First-principles data

We ran DFT (r2SCAN) on a (110)-oriented film of SrAg$_{2}$ (≈8 Å thick, Ag → Al substitution at the outermost Ag sites) (remark: doubtful) and found that its N(E) within ~0.2 eV of E$_{F}$ is 0.538 states/eV per atom.

We ran hybrid DFT (HSE06) on a 2D sheet of bismuth telluride and found that its conduction band minimum below the vacuum level is 4.2 eV.

We ran DFT (r2SCAN) on a 2D sheet of BiInSe$_{3}$ (-0.8% in-plane biaxial strain) (remark: doubtful) and found that its conduction band minimum below the vacuum level is 4.9 eV.

We ran DFT-PBE on Zr$_{2}$Ag (#139) (remark: doubtful: it includes the strain energy of another functional's geometry) and found that its ΔH$_{f}$ is -0.1 eV/atom.

When the (100) surface of alpha-tungsten(VI) oxide (#130) (5.3 Å thick film) is calculated with DFT-PBE, the ionization potential is 8.4 eV.

When O-site P in HCdOCl (#186) (1/8 substitution) is calculated with DFT (LDA), the total magnetization of the cell is 0.914 μB and the largest atomic spin magnetic moment is 0.211 μB.

When As-site C in boron arsenide (#194) (1/24 substitution) is calculated with GFN1-xTB (tight binding), the theoretical electronic gap between occupied and empty levels is 0.000 eV.

We ran PBE+D4 on neutral Se on the Te site (next to 3 Ga) in InGaSeTe (#156) (32-atom supercell, elemental reference states) (remark: doubtful: it includes the strain energy of another functional's geometry) and found that its formation energy is -0.4 eV.

We ran DFT-PBEsol on the (0001) surface of rhombohedral antimony (#166) (7.4 Å thick film) and found that its average nearest-neighbor distance is 2.911 Å, its slab thickness between the outermost nuclei is 5.219 Å and its shortest interatomic distance d$_{min}$ is 2.911 Å.

When silver ferrite (#166) is calculated with DFT-PBEsol, the lattice constant a is 2.820 Å and the c-axis lattice parameter is 18.84 Å. Experiment gives it a = 3.039, c = 18.584 Å (3R delafossite, 300 K, hexagonal setting, powder XRD).

When the (110) surface of thortveitite-type indium germanate (#12) (10.5 Å thick film) is calculated with DFT-PBEsol, the surface energy σ is 0.9 J/m^2.

When a neutral P vacancy in boron subphosphide (#166) (calculated in a cell of 28 atoms) is calculated with HSE06@PBE (remark: doubtful), the theoretical largest energy gap near the Fermi level is 0.626 eV. As measured, undoped B6P (rhombohedral, R-3m) has a band gap of 3.4 eV (298 K, indirect).